Simulation summary

Po3Se4 (space group R-3m) | r²SCAN+rVV10 | modulus of rigidity: 9 GPa | tensile modulus: 26 GPa
Mn3Co3Ge2As (space group P-62m) | DFT (r2SCAN) | incompressibility: 150 GPa
Se2S (space group C2), temperature: 300 | Boltzmann equation in r²SCAN+rVV10 | average lattice thermal conductivity at 300 K from the Boltzmann transport equation with r2SCAN: 1.83 W/m·K | smallest eigenvalue of the κ_L tensor at 300 K (r2SCAN-BTE): 0.68 W/m·K | ratio of maximum to minimum directional lattice thermal conductivity at 300 K from the Boltzmann transport equation with the r2SCAN functional: 5.72 | ⟨Γ/ω⟩ (phonon BTE, r2SCAN, 300 K): 2.92 % | off-diagonal share of the lattice thermal conductivity at 300 K from r2SCAN Boltzmann transport: 2.62 %
Zr2Ta3C4O (space group R-3m) | r²SCAN with the coupling to phonons | r2SCAN Sommerfeld coefficient: 16.85 mJ/(mol K²)
RaBr2 (space group Fm-3m) | hybrid DFT (HSE06) | computed E_gap: 5.4 eV
ZrBr2 (space group P63/mmc) | DFT (r2SCAN) | net magnetization: 0.0 μB per atom
Y11AlF36 (space group P1) | DFT (r2SCAN) | computed E_gap: 8.0 eV
LiMgIrSn (space group F-43m) | r²SCAN+rVV10 | polarization-dependent reflectance difference (633 nm): 0 points | a* − b*: -2.0
hexagonal Li3P (space group P63/mmc) | r²SCAN+rVV10 | mean linear thermal expansion coefficient at 300 K within the full quasi-harmonic approximation (r2SCAN): 24.6 ppm/K | fraction of the positive contribution to thermal expansion canceled by modes with negative Grüneisen parameters at 300 K (r2SCAN): 0.00 % | Young's modulus times the square of the dispersion-corrected r2SCAN mean linear thermal expansion coefficient at 300 K: 44.1 J/(m³ K²)
RbErMgBr6 (space group P312) | r²SCAN+rVV10 (remark: 4f levels left out) | computed E_gap: 4.9 eV
Sr3Hg3Sb4 (space group P21/m) | DFT (r2SCAN) | D_calc: 6.94 g/cm³ | signed distance to the hull of all other phases (positive above): 25 meV per atom | atomization energy per atom: 2.40 eV atom⁻¹ | DOS at the Fermi level: 0.05 per eV per atom
Cs3SrBiZrTe3 (space group P21/c) | hybrid DFT (HSE06) | computed min. direct gap: 1.91 eV
CaNb2O4 (space group Pmm2), temperature: 300 | Boltzmann equation in PET-MAD, on a structure that the potential relaxed and DFT didn't | fractional contribution of the wave-like channel to κ_ph at T = 300 K from the BTE using a machine-learning potential (MLP): 0.41 % | four-phonon scattering fraction for heat-carrying phonons at 300 K (BTE, MLIP): 2.2 % | MLIP-BTE mean free path Λ_50 at 50% thermal conductivity accumulation at 300 K: 54.4 nm | κ_ph(300 K) along a from Boltzmann transport with a machine-learned force field: 39.07 W/m·K | κ_L along b at 300 K (BTE, MLIP): 9.66 W/m·K | phonon thermal conductivity along the c axis at 300 K from the BTE with an ML potential: 27.75 W/m·K
MgSnN2 (space group Cmmm), start: r²SCAN | GW (G0W0@r²SCAN) | computed E_gap: 2.3 eV [measured: MgSnN2 (alloy, Fm-3m): band gap = 2.3 eV]
Ta8O (space group I4/mmm), (001) surface | DFT (r2SCAN) | work function φ: 3.4 eV
Cu16O7 (space group I-43m) | DFT (r2SCAN) | incompressibility: 127 GPa
LuCuZnAs2 (space group P3m1), temperature: 900, carriers: electrons, doping: 19 | AMSET, without screening, in r²SCAN with spin-orbit coupling | AMSET thermopower at n = 10¹⁹ cm⁻³ and T = 900 K: -260 μV/K
wurtzite AlAs, temperature: 300 | Boltzmann equation in the hybrid HSE06 | average κ_L at 300 K (HSE06, BTE): 80.66 W/m·K | lattice contribution to the thermal conductivity at 300 K, minimized over direction (Boltzmann equation, HSE06 hybrid functional): 79.58 W/m·K | anisotropy factor κ_lat(max)/κ_lat(min) at T = 300 K from the BTE with the HSE06 hybrid functional: 1.02 | mean relative phonon linewidth at 300 K (BTE, HSE06): 0.26 % | ratio of coherences' conductivity κ_C to total lattice thermal conductivity at 300 K (Boltzmann equation, HSE06): 0.04 % [measured: AlAs (sphalerite, F-43m): thermal conductivity = 84 W/(m K) (300 K)]
Sr4AgHgSnSb (space group P4/mmm), (100) surface | DFT (r2SCAN) | γ_surf: 0.6 J/m2
La2Bi (space group I4/mmm) | r²SCAN+rVV10 | V/N: 34 Å^3/atom
Ba2TaO4 (space group P4/mmm) | DFT (r2SCAN) | modulus of rigidity: 65 GPa | tensile modulus: 168 GPa
GaAlSb2 (space group R3m) | AMSET without the carriers' screening of phonons (r²SCAN's bands fitted to HSE06's, with spin-orbit coupling) | AMSET thermopower at n = 10¹⁹ cm⁻³ and T = 600 K: -289 μV/K | Fröhlich scattering rate for electrons in the pristine material at 600 K: 11.2 per ps | POP share of the total electron scattering rate at 600 K (pure crystal): 71 %
Rb2YScS4 (space group R-3m) | DFT (r2SCAN) | V/N: 26 Å^3/atom
Tc5Si3 (space group P4/mmm) | isotropic Eliashberg theory in r²SCAN | T_c (isotropic Migdal–Eliashberg): 1.8 K
Tl2AgICl2 (space group Cmmm) | DFT (r2SCAN) | net magnetization: 0.0 μB per atom
Be2CoTe3 (space group Imm2) | r²SCAN+rVV10 | ΔH_f: -0.3 eV atom⁻¹
Cs2Sn5Si3B16N16F24 (space group P1) | hybrid DFT (HSE06) | high-frequency dielectric constant: 2.42 | lowest zone-center optical phonon frequency: 2 cm^-1 | highest zone-centre phonon wavenumber with the longitudinal-optical (LO) correction: 1548 cm^-1
Pb2SnGeTe4 (space group Cm) | hybrid DFT (HSE06) | computed min. direct gap: 0.91 eV | D_calc: 7.11 g/cm³
L10 CoPt | DFT (r2SCAN) | net magnetization: 1.2 μB per atom [measured: net moment = 1.2 μB/atom]
Cu5ZnTi4Ta4O24 (space group P222) | Meep, on r²SCAN+U with the gap of HSE06 | wire-grid polarisation extinction ratio for 193 nm light: 53.3 dB | WGP transmission T (λ = 193 nm): 28 %
skutterudite-type NiSb3 | DFT (r2SCAN) | V/N: 24 Å^3/atom
InSe (space group R3m) | r²SCAN with independent particles and HSE06's gap, where absorption reaches 1 per μm | absorption onset (α = 1 μm⁻¹): 1.22 eV